Computed values

We ran HSE06 on Ti4N3 in R-3m (remark: doubtful: it includes the strain energy of another functional's geometry) and found that its enthalpy of formation is -1.68 eV atom⁻¹.

We ran PBEsol on CoMnNbHf in F4̄3m and found that its density of states within about 0.2 eV of the Fermi energy is 0.641 states/eV per atom, its average band velocity magnitude at E_F is 3.129 10⁵ m/s, its spin polarisation in the vicinity of the Fermi level is 48.05 %, its Hill shear modulus is 69.18 GPa, its Hill Young's modulus E_H is 186.1 GPa and its elastic constant C11 is 320.2 GPa.

When L12 Rh₃Nb is calculated with MS1, the mean atomic volume is 14.3 Å3/atom. Measurements on Rh3Nb (Pm-3m) find a volume of 14.43 Å³/atom (diffraction).

When a slab cut parallel to the (110) plane of Al₅Cu (approx. thickness: 9 Å, orientation: {111} (parent cubic basis), substitution: Ga for outermost Al) is calculated with r2SCAN, the theoretical E_gap is 0.00 eV.

We ran rev-vdW-DF2 on neutral V_Se (site 3 of 6) in Mo₃TaSe₆Te₂ in Cm (simulation box of 24 atoms) (remark: doubtful: the average over energy may be far from the value at the Fermi level itself, and can even change the other way) and found that its density of states within about 0.4 eV of the Fermi energy is 0.254 states/eV per atom.

We ran vdW-DF-C09 on the (100) facet of AgRbO₂ in C2/c (9.8 Å thick film) and found that its ionization potential is 4.90 eV.

We ran SOGGA on the (11-20) surface of Au2SnSb in R-3m (14.2 Å film) and found that its density of states within about 0.2 eV of the Fermi energy is 0.501 states/eV per atom.

We ran HSE03 on the (100) surface of Pb4SnTe5 in Immm (4.5 Å film) and found that its theoretical E_gap is 1.34 eV. In experiments on Pb0.8Sn0.2Te (alloy, Fm-3m), the band gap is 0.21 eV (300 K, p-type, electrolyte contact, near-surface region, capacitance-voltage extrapolation).

When the (001) facet of nickel diantimonide in Pa3̄ (9.3 Å thick film) is calculated with BEEF-vdW (remark: doubtful: it includes the strain energy of another functional's geometry), the surface energy is 0.52 J/m^2.

We ran r2SCAN on Cu₃Au₂Pt₂ in P1̄ and found that its enthalpy of formation is -0.06 eV atom⁻¹.

When Se substituting for Sb (site 1 of 2) in In4P3Sb in P1 (1 in 4) is calculated with PET-OMat-S+D3(BJ) (machine-learned potential), the substitution energy E_sub is -1.01 eV.

We ran HSE06 on the (110) facet of Zn₂IrTi in F4̄3m (6.5 Å thick film) (remark: doubtful: it includes the strain energy of another functional's geometry) and found that its surface energy is 1.70 J/m^2.

We ran PBEsol on V4W3Mn in P4/mmm and found that its enthalpy of formation is -0.11 eV atom⁻¹.

We ran OFR2 on Sc₄S in R3̄m and found that its density of states within about 0.4 eV of the Fermi energy is 1.323 states/eV per atom.

We ran PBEsol on neutral V_Ti (next to 2 Cu, 8 Ti and 2 Zn) in ZnCuTi₆ in P4/mmm (simulation box of 32 atoms) (remark: doubtful: the average over energy may be far from the value at the Fermi level itself, and can even change the other way) and found that its density of states within about 0.4 eV of the Fermi energy is 1.373 states/eV per atom.

We ran MS1 on the (100) surface of GeSc2Te4 in I-4m2 (14.6 Å film) (remark: doubtful: it includes the strain energy of another functional's geometry) and found that its surface energy is 0.28 J/m^2.

When Se_Sb in ordered InP₀.₅As₀.₂₅Sb₀.₂₅ in P4̄m2 (1 of 4 replaced) is calculated with HSE06, the theoretical width of the largest electronic gap close to E_F is 0.329 eV and the theoretical energy gap between occupied and unoccupied states is 0.000 eV.

We ran vdW-DF3-opt2 on the (112̄0) facet of MoCo₂Si₃ in R3m (9.5 Å thick film) and found that its theoretical E_gap is 0.00 eV.

We ran rev-vdW-DF2 on In_Ga in GaRh₇ in Fm3̄m (1 of 4 replaced) (remark: doubtful: it includes the strain energy of another functional's geometry) and found that its substitution energy E_sub is 0.68 eV.

When SnHf₂Ca₃N₆ in C2/m is calculated with MS0, the theoretical E_gap is 1.56 eV.

We ran LDA on a neutral Bi vacancy in AuNiBi in F-43m (24-atom cell, from the pure elements) and found that its E_f is 3.26 eV.

We ran MACE-MPA-0 (machine-learned potential) on LaB₄C₄ in P6̄m2 and found that its enthalpy of formation is -0.21 eV atom⁻¹.

We ran r2SCAN+rVV10 on Co_Cu in Cu₄PdSb in F4̄3m (1 of 16 replaced) (remark: doubtful: it includes the strain energy of another functional's geometry) and found that its substitution energy E_sub is 0.63 eV.

When neutral Si_C (site 2 of 2) in ordered Ge₀.₅Si₅.₅C in Cm (supercell size: 28 atoms, reference: pure elements) is calculated with MS-PBEl (remark: doubtful: it includes the strain energy of another functional's geometry), the E_f is -0.93 eV.

When the (112̄0) facet of TlAsTe₂ in R3m (10.4 Å thick film) is calculated with HSE06, the ionization potential is 4.90 eV.

We ran HSE06 on IrP2 in P21/c and found that its theoretical width of the largest electronic gap close to E_F is 1.278 eV and its theoretical energy gap between occupied and unoccupied states is 1.278 eV. Experimentally, it has an optical gap of 1.1 eV (298 K).

We ran r2SCAN on the (001) facet of Ag₆Pd₂Mg in C2/m (6.0 Å thick film) and found that its surface energy is 1.17 J/m^2.

When c-zirconium(IV) nitride in I4̄3d is calculated with r2SCAN, the cell length a is 6.777 angstrom. Experiment gives Zr3N4 (I-43d) a = 6.74 Å (cubic (c-Zr3N4)).

We ran r2SCAN+rVV10 on Nb_Ta in CoIrTa in P6₃/mmc (x_Nb = 16.7%) and found that its density of states within about 0.4 eV of the Fermi energy is 0.639 states/eV per atom.

We ran HSE06 on the (112̄0) facet of NiRuTa₂Si₂ in R3m (6.1 Å thick film) and found that its vacuum work function is 4.36 eV.

We ran PBEsol on the (010) facet of SnPb₄S₅ in C2/m (6.2 Å thick film) and found that its surface energy is 0.58 J/m^2.

When AlZn₃Pt₄ in Fmmm is calculated with LDA, the density of states within about 0.4 eV of the Fermi energy is 0.226 states/eV per atom.